Simulation summary

## Ba2ZnN2 (I4/mmm)
HSE06@PBE results
theoretical Eg (direct): 1.401 eV

## LaYO3 (P3m1), pressure: 6 GPa
DFT (PBEsol) results
cell parameter a: 3.748 Å
c: 5.757 Å
density ρ: 6.538 g cm⁻³
average distance from each atom to its closest neighbor: 2.284 Å
min. Y–1NN distance: 2.180 Å
first-shell Y bond distance (max.): 2.210 Å

## BAlN2 (P-4m2)
DFT (PBEsol) results
remark: without LO-TO splitting
highest phonon wavenumber at q = 0 (without LO–TO splitting): 938 cm-1

## 2H-Si, pressure: 4 GPa
revPBE results
cell volume per atom: 19.9 Å3/atom
expt.: Si (Fd-3m) at ambient pressure: volume = 20.02 Å³/atom (300 K, diffraction)

## L12 TaCo3
DFT-LDA results
cell volume per atom: 11.3 Å3/atom
expt.: volume = 12.36 Å³/atom (diffraction)

## fcc Al, [001] axis strained uniaxially by +1%
r2SCAN meta-GGA results
phonon resistivity ρph perpendicular to c at room temperature: 2.167 μΩ·cm
c-axis electron-phonon resistivity at room temperature: 2.148 μΩ·cm
electron-phonon coupling strength λ: 0.379
electron mean free path (EMFP) at room temperature: 26.82 nm
expt.: unstrained Al (Fm-3m): resistivity = 2.7 μΩ cm, resistivity = 2.82 μΩ cm (bulk), electron–phonon coupling constant = 0.38 (by McMillan's formula, inverted McMillan formula from Tc and the Debye temperature)

## Ni3In2S2 (R-3m)
RPBE results
remark: doubtful: it includes the strain energy of another functional's geometry
heat of formation: -0.28 eV per atom

## K3AuO (Pm-3m), at 1.5 GPa
r2SCAN meta-GGA results
cell volume per atom: 26.9 Å3/atom
expt.: K3AuO (Pm-3m) at ambient pressure: volume = 28.78 Å³/atom (diffraction)

## KTcS4 (I41/a)
DFT (PBEsol) results
remark: doubtful
direction-averaged optical dielectric constant: 9.574
long-wavelength index of refraction (isotropic average): 3.094

## Hf2CN (P4/mmm)
LDA (VWN) results
theoretical band gap: 0.00 eV

## Zr2TaNbN4 (P-6m2)
MACE-MPA-0 (machine-learned potential) results
c44: 135.9 GPa
VRH Poisson's ratio: 0.281
vL (polycrystal): 7.365 km/s
polycrystalline transverse sound velocity: 4.063 km/s
Debye temperature from elastic constants: 599.2 K

## half-Heusler YPtSb, pressure: 1.5 GPa
DFT (PBEsol) results
theoretical band gap: 0.46 eV
expt.: YPtSb (F-43m) at ambient pressure: band gap = 0.16 eV (high-temperature resistivity)

## NbW (Pm-3m), 1 + 1 superlattice
DFT-LDA results
cell volume per atom: 16.3 Å3/atom

## InGa2AlP4 (I-42m)
DFT (PBEsol) results
theoretical Eg (direct): 1.484 eV

## zinc blende ZnSe (F-43m), pressure: 2 GPa
PBEsol+SOC results
theoretical band gap: 1.22 eV
expt.: ZnSe (F-43m) at ambient pressure: band gap = 2.6 eV (0 K)

## TiHfCAs (P3m1)
revTPSS results
density of states within about 0.2 eV of the Fermi energy: 0.735 states/eV per atom
mean Fermi speed: 2.927 10⁵ m/s

## VCoSi (F-43m)
DFT-LDA results
cell volume per atom: 12.5 Å3/atom
expt.: VCoSi (Pnma): volume = 12.23 Å³/atom (293 K, diffraction)

## graphite (C) (P6_3/mmc), (0001) biaxial strain, ε = -1%
r2SCAN+rVV10 results
theoretical band gap: 0.00 eV
expt.: unstrained C (graphite, P63/mmc): band gap = 0.0 eV (0 K)

## cubic BaF2
GW (G0W0@LDA) results
theoretical Eg (direct): 10.11 eV
expt.: smallest direct gap = 11.0 eV (fluorite, single crystal, Γ15-Γ1 interband transition, above exciton peak, reflection spectra)

## cubic Mg2Si, [111] axis strained uniaxially by -0.8%
WC results
cell volume per atom: 21.0 Å3/atom
expt.: unstrained Mg2Si (Fm-3m): volume = 21.34 Å³/atom (diffraction)

## BAl2N3 (P-3m1)
PBE0@PBE results
theoretical Eg (direct): 6.040 eV

## wurtzite BeO, (0001) biaxial strain, ε = -0.5%
DFT (PBE) results
cell volume per atom: 7.0 Å3/atom
expt.: unstrained BeO (P63mc): volume = 6.90 Å³/atom (diffraction)

## CsSrCl3 (Pm-3m), at the lattice parameters of CsCdCl3
mBJ results
remark: doubtful
directionally averaged hole effective mass (harmonic mean): 2.117 m_0

## GaBPSb (P3m1), -1.5% uniaxial strain along [0001]
DFT (PBEsol) results
cell parameter a: 3.744 Å
c: 6.168 Å
density ρ: 5.173 g cm⁻³
average distance from each atom to its closest neighbor: 2.138 Å
min. B–1NN distance: 1.969 Å
first-shell B bond distance (max.): 1.969 Å

## SnSi5 (I-4m2), (001) biaxial strain, ε = -1.5%
DFT (PBEsol) results
energy relative to the unstrained structure: 4.690 meV atom⁻¹
average in-plane stress (tensile positive): -2.256 GPa

## alpha-Ti (P63/mmc)
DFT (PBEsol) results
cell volume per atom: 16.6 Å3/atom
expt.: volume = 17.66 Å³/atom (diffraction)

## GaAl2As3 (I-4m2)
PET-OMAD-S (machine-learned potential) results
cell volume per atom: 22.9 Å3/atom

## rock salt SrS (Fm-3m), pressure: 6 GPa
HSE06 hybrid DFT results
theoretical band gap: 3.18 eV
expt.: SrS (face-centred cubic, Fm-3m) at ambient pressure: band gap = 4.3 eV

## HgZn2S2Te (P3m1)
DFT (PBE) results
heat of formation: -0.43 eV per atom

## NaO4Re (I41/a)
DFT (PBEsol) results
remark: doubtful
average distance from each atom to its closest neighbor: 1.868 Å
c: 11.55 Å
average distance from the Re site to its 4 nearest neighbors: 1.742 Å
expt.: a = 5.362, c = 11.718 Å (scheelite)

## T2-MgAl2C2 (P-3m1), [11-20] axis strained uniaxially by -1%
DFT (PBEsol) results
energy relative to the unstrained structure: 0.924 meV atom⁻¹
uniaxial stress (+ tensile, − compressive): -2.593 GPa

## LaAlO3 (P-6m2)
DFT (PBEsol) results
heat of formation: -2.75 eV per atom
expt.: La2Al2O6 (R-3c): formation enthalpy = -3588 kJ/mol, or -3.7185 eV/atom (298 K)